Calculated properties

| crystal | space group | system | expt. | theory | remark | result |
|---|---|---|---|---|---|---|
| NaN<sub>3</sub> | C2/m, No. 12 | - | NaN3 (R-3m): electronic permittivity = 2.2, refractive index = 1.38 (in the basal plane) | r2SCAN+D3(BJ) | - | average high-frequency dielectric constant 2.369; directionally averaged long-wavelength refractive index 1.539 |
| ZrSi2 | Cmcm | -2% biaxial strain in the (001) plane | unstrained ZrSi2 (Cmcm): volume = 16.79 Å³/atom (diffraction) | PET-OMat-S (machine-learned potential) | - | mean atomic volume 16 Å³ per atom |
| AuCu<sub>4</sub> | I4/m, No. 87 | - | - | HISS | - | calculated band gap 0.0 eV |
| Mg6ZnSe3Te4 | R3m | - | - | DFT-PBEsol | - | lowest zone-center optical phonon frequency (negative if imaginary) 19.36 1/cm |
| Ta<sub>2</sub>WCB<sub>2</sub> | Amm2, No. 38 | - | - | PET-MAD-S 1.6 (machine-learned potential) | doubtful: it relaxed to a cell whose proportions differ from the given one's by over 8%; without LO-TO splitting | highest phonon wavenumber at q = 0 (without LO–TO splitting) 586 1/cm |
| CdSe | P2<sub>1</sub>/m, No. 11 | at 1.5 GPa | - | DFT-PBEsol | without LO-TO splitting | highest phonon wavenumber at q = 0 (without LO–TO splitting) 235 1/cm |
| Sb2AsP9 | P1 | - | - | rVV10 | - | crystallographic density D<sub>x</sub> 3.684 g/cm3; average nearest-neighbor distance 2.352 angstrom; lattice constant a 5.756 angstrom; lattice parameter b 6.796 angstrom; lattice parameter c 7.246 angstrom; mean nearest-neighbour (NN) distance of arsenic for a coordination number of 3 2.458 angstrom |
| SrAsH | P2<sub>1</sub>/m, No. 11 | +0.8% biaxial strain in the (010) plane | - | PET-OMAD-S (machine-learned potential) | without LO-TO splitting | highest phonon wavenumber at q = 0 (without LO–TO splitting) 1884 1/cm |
| B2 RhAl | Pm-3m | - | - | TPSS | - | density of electronic states g(E) within roughly 0.2 eV on either side of the Fermi level 0.278 states/eV per atom; avg. Fermi velocity v<sub>F</sub> 5.051 10⁵ m/s |
| Cs<sub>2</sub>NaTa<sub>3</sub>O<sub>9</sub> | P-3m1, No. 164 | - | - | DFT-PBEsol | without LO-TO splitting | highest phonon wavenumber at q = 0 (without LO–TO splitting) 829 1/cm |
| BaGaGe | P-6m2, No. 187 | - | - | SCAN | - | ΔE<sub>f</sub> -0.6 eV atom⁻¹ |
| Ti4MoV3C4 | R3m | - | - | SG4 | - | ΔE<sub>f</sub> -0.5 eV atom⁻¹ |
| Sn2Ge5Si | P3m1 | -1.5% uniaxial strain along [0001] | - | PET-OMat-S (machine-learned potential) | - | strain energy per atom 2.065 meV/atom; uniaxial stress (tension positive) -1.669 GPa |
| KLi2F3 | Immm | - | - | r2SCAN+SOC | - | mean atomic volume 11 Å³ per atom |
| ScTeH | P-6m2, No. 187 | - | - | DFT (LDA) | - | elastic stiffness constant C<sub>13</sub> 51.18 GPa; elastic stiffness constant C<sub>33</sub> 180.7 GPa; elastic stiffness constant C<sub>44</sub> 84.67 GPa; Poisson's ratio ν<sub>H</sub> in the Hill approximation 0.189; longitudinal wave velocity of the polycrystalline aggregate 5.464 km/s; transverse acoustic velocity v<sub>T</sub> in polycrystalline form 3.385 km/s |
| SrCuNiZn<sub>2</sub> | Cmcm, No. 63 | - | - | MACE-MPA-0 (machine-learned potential) | - | lowest zone-center optical phonon frequency (negative if imaginary) 42.96 1/cm |
| KIrTe<sub>2</sub> | P-3m1, No. 164 | - | - | SevenNet-l3i5 (machine-learned potential) | - | lowest zone-center optical phonon frequency (negative if imaginary) 74.92 1/cm |
| L12 Fe<sub>3</sub>Pt | - | -2.4% biaxial strain in the (110) plane | unstrained Fe3Pt (Pm-3m): volume = 12.97 Å³/atom (diffraction) | DFT-PBEsol | - | mean atomic volume 12 Å³ per atom |
| CaPt3B2 | P6/mmm | - | - | MS-PBEl | - | density of electronic states g(E) within roughly 0.2 eV on either side of the Fermi level 0.268 states/eV per atom |
| PbSi<sub>3</sub>CGe<sub>3</sub> | R3m, No. 160 | - | - | DFT-HSE06 | - | mean atomic volume 21 Å³ per atom |
| MgSc<sub>2</sub>GeO<sub>6</sub> | R-3, No. 148 | on the lattice of MgY2GeO6 | - | ωB97X | - | calculated band gap 11.4 eV |
| Ca3As2 | P-3m1 | - | - | DFT-PBEsol | without LO-TO splitting | highest phonon wavenumber at q = 0 (without LO–TO splitting) 221 1/cm |
| Mg2Hg2S2SeTe | Cm | - | - | MACE-MPA-0 (machine-learned potential) | - | ΔE<sub>f</sub> -0.7 eV atom⁻¹ |
| LiCd<sub>2</sub>InTe<sub>3</sub>Se | Cm, No. 8 | - | - | DFT-r2SCAN | - | conduction-band effective mass 0.16 m_0 |